We ran PBEsol on Cd3SbAs (Cmme) (at 3 GPa) and found that its calculated bandgap energy is 0.00 eV.
We ran PET-MAD-S 1.6 (machine-learned potential) on rhombohedral TaBiBa2O6 ((0001) plane strained biaxially by -1%) and found that its volume is 15.6 A^3/atom.
We ran PBE on CdMg5O6 (C2/m) (remark: doubtful) and found that its direction-averaged hole mass mh (harmonic mean) is 2.982 m_e.
We ran PBEsol on rock-salt TaC (Fm-3m) (+0.75% uniaxial strain along [111]) and found that its volume is 11.0 A^3/atom. Experimentally, unstrained TaC (Fm-3m) has a volume of 11.04 Å³/atom (diffraction).